Simulation summary

B1WC run on Cs2Na2Mg4SbAs3 [I4mm] finished: calculated minimum direct band gap = 1.644 eV
DD-r²SCANH run on AlAsO4 [I-4], +1% biaxial strain in the (001) plane finished: calculated minimum direct band gap = 9.394 eV
DD-RSH-CAM run on orthorhombic K2ZnTe2 [Ibam] finished: calculated minimum direct band gap = 3.661 eV; vs measured: band gap = 3.0 eV (powder, optical)
HSE06 run on hexagonal CaF2 [P-62m] finished: calculated minimum direct band gap = 9.367 eV; vs measured: CaF2 (Fm-3m): smallest direct gap = 12.1 eV (far-UV reflectance)